DFT results

Compound; Space group; Functional; Result; experiment
LiVO3; P21/m; r2SCAN+rVV10; calculated bandgap 3.0 eV; LiVO3 (C2/c): band gap 3.1 eV (powder, 295 K, diffuse reflectance)
FeVF6; R-3; r2SCAN+U; mass density 3.66 g/cm^3; -